Simulation summary

trigonal LiRuF6 (P312) was studied in M11, where its computed max. energy gap near EF equals 9.688 eV, its computed HOMO-LUMO gap equals 9.688 eV and its maximum local spin moment equals 2.531 μB. A Pb-for-B substitution in hexagonal BN (1/24 substitution) was studied in PBEsol0, where its computed max. energy gap near EF equals 3.777 eV, its computed HOMO-LUMO gap equals 0.000 eV, its net μ_spin per cell equals 1 μB and its maximum local spin moment equals 0.210 μB. Measurements on undoped BN (hexagonal, P63/mmc) find a band gap of 6.4 eV (approximate). A Ni-for-Zn substitution in ilmenite-type ZnGeO3 (R-3) (1/8 substitution) was studied in HISS, where its computed max. energy gap near EF equals 5.739 eV, its computed HOMO-LUMO gap equals 5.739 eV, its net μ_spin per cell equals 2 μB and its maximum local spin moment equals 1.776 μB. A Ga-for-Mg substitution (site 3 of 3) in trigonal Mg3Hg2ZnTe6 (P3m1) (1/9 substitution) was studied in HSE06 (remark: doubtful: the k-mesh, or the interpolation on it, may be too coarse), where its computed max. energy gap near EF equals 0.637 eV. A Rh-for-Ir substitution in rhombohedral IrAlF6 (R-3) (1/4 substitution) was studied in HISS, where its computed max. energy gap near EF equals 4.708 eV and its computed HOMO-LUMO gap equals 4.708 eV. Se substituting for S (site 2 of 3) in Pb3SnS4 (Pmn21) (1 in 16) was studied in r2SCAN0, where its computed max. energy gap near EF equals 1.547 eV and its computed HOMO-LUMO gap equals 1.547 eV. Fe substituting for Si in β-cristobalite SiO2 (I-42d) (1 in 8) was studied in PBEsol (remark: doubtful), where its computed max. energy gap near EF equals 2.206 eV. When undoped SiO2 (phase not stated) is measured, the band gap is 9.2 eV. Within HSE06, the neutral In vacancy (site 1 of 4) in triclinic In4Al3P4As3 (P1) (calculated in a cell of 28 atoms) is found to have a computed max. energy gap near EF of 1.501 eV and a computed HOMO-LUMO gap of 0.000 eV. Within vdW-DF-cx, neutral antisite C on the B sublattice in tetragonal RbBC4N4 (I41/a) (calculated in a cell of 40 atoms) is found to have a computed max. energy gap near EF of 4.821 eV and a computed HOMO-LUMO gap of 0.455 eV. Within HSE06+D3(BJ), trigonal Sn2WMoS8 (P3m1) is found to have a computed max. energy gap near EF of 0.353 eV and a computed HOMO-LUMO gap of 0.353 eV. Within LDA, γ-Sr2GeSe4 is found to have a computed max. energy gap near EF of 1.759 eV and a computed HOMO-LUMO gap of 1.759 eV. Experimentally, Sr2GeSe4 (Ama2) has a band gap of 2.0 eV (optical). Within M05-2X, RbNaSe (P4/nmm) is found to have a computed max. energy gap near EF of 5.078 eV and a computed HOMO-LUMO gap of 5.078 eV. Within SCAN+rVV10, palmierite-type Ba3V2O8 is found to have a computed max. energy gap near EF of 4.291 eV and a computed HOMO-LUMO gap of 4.291 eV. Measurements on it find a band gap of 3.57 eV (powder, UV-vis diffuse reflectance). A Co-for-Zr substitution in scheelite ZrGeO4 (25% Co-doped) was studied in AM05, where its computed max. energy gap near EF equals 2.308 eV and its computed HOMO-LUMO gap equals 0.323 eV. tetragonal K2TeBr4I2 (I4/m) was studied in HSE06, where its computed max. energy gap near EF equals 2.355 eV and its computed HOMO-LUMO gap equals 2.355 eV. zircon (ZrSiO4) was studied in LDA, where its computed max. energy gap near EF equals 4.460 eV and its computed HOMO-LUMO gap equals 4.460 eV. In the lab, it shows a band gap of 6.5 eV (body-centred tetragonal, approximate experimental value). pyrite-type GeN2 (Pa-3) was studied in HSE12s, where its computed max. energy gap near EF equals 4.357 eV and its computed HOMO-LUMO gap equals 4.357 eV. Within r2SCANh, orthorhombic CoPO4 (Pnma) (remark: not the ground state) is found to have a computed max. energy gap near EF of 1.986 eV, a computed HOMO-LUMO gap of 1.986 eV and a maximum local spin moment of 3.178 μB. When it is measured, the ordered moment is 3.1 μB (for Co, neutron powder diffraction). Within r2SCAN0, the neutral F vacancy (site 5 of 5) in monoclinic NaHf2VF11 (C2/m) (calculated in a cell of 30 atoms) is found to have a computed max. energy gap near EF of 5.178 eV, a computed HOMO-LUMO gap of 3.344 eV, a net μ_spin per cell of 7 μB and a maximum local spin moment of 2.840 μB. A S-for-O substitution (site 1 of 5) in InVO4-I (1/32 substitution) was studied in AM05, where its computed max. energy gap near EF equals 2.882 eV and its computed HOMO-LUMO gap equals 2.882 eV. A N-for-O substitution in rhombohedral KAlC2O6 (R-3) (16.7% N-doped) was studied in HSE03, where its computed max. energy gap near EF equals 3.121 eV, its computed HOMO-LUMO gap equals 3.121 eV, its net μ_spin per cell equals 1 μB and its maximum local spin moment equals 0.463 μB. Within HSE06, neutral antisite Cd on the Zn sublattice in orthorhombic Zn2CdTe3 (Cmc21) (calculated in a cell of 36 atoms) is found to have a computed max. energy gap near EF of 1.976 eV and a computed HOMO-LUMO gap of 1.976 eV. A Fe-for-Zn substitution (site 5 of 5) in triclinic CdZn5S2Se4 (P1) (1/10 substitution) was studied in DD-RSH-CAM, where its computed max. energy gap near EF equals 2.765 eV, its computed HOMO-LUMO gap equals 2.765 eV, its net μ_spin per cell equals 4 μB and its maximum local spin moment equals 3.722 μB. Within evGW0@PBEsol, a Cu-for-Li substitution in ferroelectric LiNbO3 (12.5% Cu-doped) is found to have a computed max. energy gap near EF of 3.582 eV and a computed HOMO-LUMO gap of 3.582 eV. In experiments on undoped LiNbO3 (R3c), the optical gap is 3.79 eV. Within GW (G0W0@r2SCAN), Ca2LaNbO6 (Pc) is found to have a computed max. energy gap near EF of 5.584 eV and a computed HOMO-LUMO gap of 5.584 eV. A sheet of InPbClI2 was studied in LDA, where its computed max. energy gap near EF equals 1.950 eV and its computed HOMO-LUMO gap equals 1.950 eV. Within PBEsol, trigonal Zn4S2SeTe (P3m1) is found to have a computed max. energy gap near EF of 0.264 eV and a computed HOMO-LUMO gap of 0.264 eV. trigonal Ta6NbVC4 (P3m1) was studied in B3LYP, where its computed max. energy gap near EF equals 0.463 eV and its computed HOMO-LUMO gap equals 0.463 eV. Ba2CN2BrI (Cm) was studied in GW (G0W0@r2SCAN), where its computed max. energy gap near EF equals 5.531 eV and its computed HOMO-LUMO gap equals 5.531 eV. Au substituting for Pb in galena (PbS) (Fm-3m) (1 in 16) was studied in r2SCAN+rVV10, where its computed max. energy gap near EF equals 0.574 eV and its computed HOMO-LUMO gap equals 0.000 eV. Experimentally, undoped PbS (Fm-3m) has a band gap of 0.41 eV (bulk). Within HSE06, SrSnO3 (C2221) is found to have a computed max. energy gap near EF of 3.773 eV and a computed HOMO-LUMO gap of 3.773 eV. In the lab, SrSnO3 (Pnma) shows a band gap of 4.16 eV. Within mBEEF, a neutral Si vacancy in Ag2CdSiSeTe3 (Cm) (32-atom cell) is found to have a computed max. energy gap near EF of 0.619 eV and a computed HOMO-LUMO gap of 0.000 eV.